SbGa3P3As [R3m] was studied in OFR2, where its mean atomic volume equals 22.7 Å³ per atom.

Hf2ZnN [P63/mmc] (at 1.5 GPa) was studied in HSE06, where its calculated band gap E_g equals 0.00 eV.

D022 vanadium trialuminide was studied in PBEsol+DMFT, where its largest persistent d-electron local moment in the paramagnet equals 0.165 Bohr magnetons, its largest instantaneous d-shell magnetic moment equals 1.844 Bohr magnetons and its ratio of the quasiparticle effective mass to the band mass equals 1.254.

PtCu3Ag2 intermetallic [P-3m1] was studied in HSE06, where its calculated band gap E_g equals 0.00 eV.

Within r2SCAN+SOC, Sr2MgIn3 intermetallic [Cm] is found to have an electronic density of states near the Fermi level (within about 0.4 eV) of 0.388 states/eV per atom.

Gd2AsO2 [I4/mmm] was studied in HSE06, where its mean atomic volume equals 18.9 Å³ per atom.

TaNbAsP [Pmm2] (biaxial ε_∥ = -1%, (001) plane) was studied in HSE12s, where its calculated band gap E_g equals 0.00 eV.

Within PET-OMat-S (machine-learned potential), delta-WN [P-6m2] is found to have a mean atomic volume of 10.4 Å³ per atom. In the lab, it shows a volume of 10.23 Å³/atom (diffraction).

Co2ZnPb intermetallic [Immm] was studied in PBEsol, where its calculated band gap E_g equals 0.00 eV.

Ga3AlAs3Sb [R3m] was studied in r2SCAN, where its lattice constant a equals 4.093 Å, its c-axis length equals 40.19 Å, its density equals 4.980 g/cm³ and its mean nearest-neighbour distance equals 2.475 Å.

Within r2SCAN, MgY2SiO6 [I4/m] is found to have a minimum optical phonon frequency ω_min at the Γ point (imaginary modes negative) of -169.1 cm^-1, a mean high-frequency relative permittivity of 4.006, a mean long-wavelength refractive index of 2.002 and a signed birefringence (n_ε − n_ω) of 0.098.

TiCo4Ga [F-43m] was studied in mBEEF (remark: doubtful), where its total magnetic moment per atom equals 0.65 μB/atom.

Within r2SCAN, AlB4N5 [I-4m2] (-1% uniaxial strain parallel to [110]) is found to have a mean lateral strain ε_lat of 0.233 %.

Within LDA, hafnium ruthenium vanadium silicide (HfRuVSi2) [I-4m2] (remark: doubtful) is found to have a mean atomic volume of 14.7 Å³ per atom.

MgTlO6Br [P312] was studied in revTPSS, where its electronic density of states near the Fermi level (within about 0.2 eV) equals 0.491 states/eV per atom.

Within r2SCAN, Ti2Co3Cu [R-3m] (remark: doubtful: the cells may be in different spin or electronic states, so their differences needn't come from the stated change) is found to have an electronic density of states near the Fermi level (within about 0.2 eV) of 0.931 states/eV per atom.